{"compound": "Hf2TiN3", "space_group": "C2/m", "system": "-3% uniaxial strain along [001]", "method": "PBEsol", "unit-cell edge length a [Å]": 13.63, "unit-cell edge length b [Å]": 3.168, "unit cell dimension c [Å]": 6.040, "mass per unit volume [g/cm3]": 11.68, "average distance from each atom to its closest neighbor [Å]": 2.166, "shortest Ti–neighbor distance in the first coordination shell [Å]": 2.131}
{"compound": "HfZr5Au2Ag", "space_group": "Fmm2", "system": "+3% biaxial strain in the (001) plane", "method": "r²SCAN", "unit-cell edge length a [Å]": 4.769, "unit-cell edge length b [Å]": 14.28, "unit cell dimension c [Å]": 11.31, "mass per unit volume [g/cm3]": 9.801, "average distance from each atom to its closest neighbor [Å]": 2.956, "shortest Ag–neighbor distance in the first coordination shell [Å]": 2.967}
{"compound": "tantalum niobium oxide (TaNbO5)", "space_group": "I4mm", "method": "PBE", "unit-cell edge length a [Å]": 5.280, "unit cell dimension c [Å]": 9.637, "mass per unit volume [g/cm3]": 4.374, "average distance from each atom to its closest neighbor [Å]": 1.916}
{"compound": "ScGe2InTe5", "space_group": "P3m1", "method": "rev-vdW-DF2", "unit-cell edge length a [Å]": 4.136, "unit cell dimension c [Å]": 17.71, "mass per unit volume [g/cm3]": 5.968, "average distance from each atom to its closest neighbor [Å]": 2.872, "shortest Ge–neighbor distance in the first coordination shell [Å]": 2.812, "longest Ge–X distance (X = first-shell neighbor) [Å]": 2.816}
{"compound": "Dy-Fe-Ni compound DyFeNi4", "space_group": "P-6m2", "method": "PBEsol", "unit-cell edge length a [Å]": 4.827, "unit cell dimension c [Å]": 3.908, "mass per unit volume [g/cm3]": 9.541, "average distance from each atom to its closest neighbor [Å]": 2.463}
{"compound": "PbSnCdSe3", "space_group": "I4mm", "method": "PBEsol", "unit-cell edge length a [Å]": 4.209, "unit cell dimension c [Å]": 17.56, "mass per unit volume [g/cm3]": 7.210, "average distance from each atom to its closest neighbor [Å]": 2.798, "shortest Cd–neighbor distance in the first coordination shell [Å]": 2.741, "longest Cd–X distance (X = first-shell neighbor) [Å]": 2.977}
{"compound": "H2Zn2SiO5", "space_group": "Imm2", "method": "r²SCAN", "unit-cell edge length a [Å]": 8.418, "unit-cell edge length b [Å]": 10.75, "unit cell dimension c [Å]": 5.085, "mass per unit volume [g/cm3]": 3.477, "average distance from each atom to its closest neighbor [Å]": 1.461, "expt.": "a = 8.367, b = 10.73, c = 5.115 Å (diffraction, on the paper's own axes), density = 3.45 g/cm³ (hemimorphite, mineral specific gravity)"}
{"compound": "cadmium tin molybdenum oxide (CdSnMoO6)", "space_group": "P312", "method": "r²SCAN", "unit-cell edge length a [Å]": 5.292, "unit cell dimension c [Å]": 4.753, "mass per unit volume [g/cm3]": 6.093, "average distance from each atom to its closest neighbor [Å]": 1.989}
{"compound": "molybdenum ditelluride (MoTe2)", "system": "ultrathin sheet", "method": "PBE", "unit-cell edge length a [Å]": 3.488, "unit-cell edge length b [Å]": 6.361, "average distance from each atom to its closest neighbor [Å]": 2.756, "thickness excluding van der Waals radii [Å]": 4.162, "shortest Te–neighbor distance in the first coordination shell [Å]": 2.716, "longest Te–X distance (X = first-shell neighbor) [Å]": 2.846}
{"compound": "hafnium zirconium titanium oxide (HfZrTi2O8)", "space_group": "Cmm2", "system": "-0.5% axial strain in the [100] direction", "method": "r²SCAN", "unit-cell edge length a [Å]": 6.640, "unit-cell edge length b [Å]": 6.684, "unit cell dimension c [Å]": 6.214, "mass per unit volume [g/cm3]": 5.941, "average distance from each atom to its closest neighbor [Å]": 1.975, "shortest Zr–neighbor distance in the first coordination shell [Å]": 2.078}
{"compound": "Cs2O", "space_group": "R-3m", "method": "PBE", "unit-cell edge length a [Å]": 4.264, "mass per unit volume [g/cm3]": 3.976, "average distance from each atom to its closest neighbor [Å]": 2.893, "shortest O–neighbor distance in the first coordination shell [Å]": 2.893, "longest O–X distance (X = first-shell neighbor) [Å]": 2.893, "expt.": "a = 4.256, c = 18.99 Å (X-ray powder diffraction), density = 4.71 g/cm³ (anti-CdCl2 type, powder, calculated from measured lattice constants, X-ray density)"}
{"compound": "ReAg2Cl6", "space_group": "R-3", "system": "-1.6% biaxial strain in the (0001) plane", "method": "rev-vdW-DF2", "unit-cell edge length a [Å]": 6.405, "unit cell dimension c [Å]": 17.01, "mass per unit volume [g/cm3]": 5.067, "average distance from each atom to its closest neighbor [Å]": 2.406, "shortest Re–neighbor distance in the first coordination shell [Å]": 2.367, "longest Re–X distance (X = first-shell neighbor) [Å]": 2.367, "expt.": "unstrained ReAg2Cl6 (R-3): a = 6.573, c = 16.731 Å (293 K, diffraction)"}
{"compound": "Pt-Ni compound PtNi2", "space_group": "I4/mmm", "method": "LDA", "unit-cell edge length a [Å]": 2.633, "unit cell dimension c [Å]": 10.20, "mass per unit volume [g/cm3]": 14.68, "average distance from each atom to its closest neighbor [Å]": 2.463}
{"compound": "Hf2TiVO8", "space_group": "P2/m", "method": "PBE", "unit-cell edge length a [Å]": 4.705, "unit-cell edge length b [Å]": 3.125, "unit cell dimension c [Å]": 9.413, "mass per unit volume [g/cm3]": 7.005, "average distance from each atom to its closest neighbor [Å]": 1.983, "β angle of the conventional unit cell [deg]": 90.68}
{"compound": "indium gallium sulfide (InGaS2)", "space_group": "P-6m2", "method": "PBE+D3(BJ)", "unit-cell edge length a [Å]": 3.728, "unit cell dimension c [Å]": 15.72, "mass per unit volume [g/cm3]": 4.364, "average distance from each atom to its closest neighbor [Å]": 2.441, "shortest Ga–neighbor distance in the first coordination shell [Å]": 2.382, "longest Ga–X distance (X = first-shell neighbor) [Å]": 2.453}
{"compound": "Ge4TeSe3", "space_group": "R3m", "system": "+1.2% axial strain in the [0001] direction", "method": "PBEsol", "unit-cell edge length a [Å]": 7.957, "unit cell dimension c [Å]": 10.20, "mass per unit volume [g/cm3]": 5.835, "average distance from each atom to its closest neighbor [Å]": 2.672, "shortest Ge–neighbor distance in the first coordination shell [Å]": 2.651, "longest Ge–X distance (X = first-shell neighbor) [Å]": 3.081}